DFT results

* PSeU (P4/nmm, #129): r2SCAN meta-GGA net magnetization 0.83 μ_B/atom; vs observed: PSeU (I4/mmm): saturation moment per atom = 0.3433 μB (5 K, spontaneous moment from easy-axis magnetisation)
* Li2BaV2O7 (R32): r2SCAN meta-GGA principal component of the electric field gradient at the lithium site 0.35 ×10²¹ V/m², electric field gradient asymmetry η at the lithium nucleus 0.00, size of the Li NMR quadrupolar coupling CQ 0.340 MHz, highest Li NQR frequency 0.170 MHz, principal component of the electric field gradient at the barium site -5.01 ×10²¹ V/m², electric field gradient asymmetry η at the barium nucleus 0.00